At the SevenNet-0 (machine-learned potential) level, MgCo2O4 in Fd-3m shows an average volume per atom of 9.7 A^3/atom.
According to HSE06, ZnO (+2.4% biaxial strain in the (10-10) plane) has an average volume per atom of 12.3 A^3/atom. Measurements on unstrained ZnO (P63mc) find a volume of 11.90 Å³/atom (298 K, diffraction).
At the TM level, Zr2WSi2 in #127 (+0.8% biaxial strain in the (001) plane) shows an average volume per atom of 16.9 A^3/atom.
At the PET-OMat-S (machine-learned potential) level, Fe7Ni2 in #164 (+2.4% biaxial strain in the (0001) plane) shows an average volume per atom of 11.9 A^3/atom.
At the r²SCAN level, Co4Ni in #71 (+0.8% biaxial strain in the (100) plane) shows an average volume per atom of 10.8 A^3/atom.
According to SevenNet-l3i5 (machine-learned potential), Li9BiSb2 in #71 has an average volume per atom of 18.1 A^3/atom.
According to rev-vdW-DF2, Ta2MoS4Se2 in #187 has an average volume per atom of 20.2 A^3/atom.
At the PBEsol level, Ag2ZnCl4 in #39 shows an average volume per atom of 24.5 A^3/atom.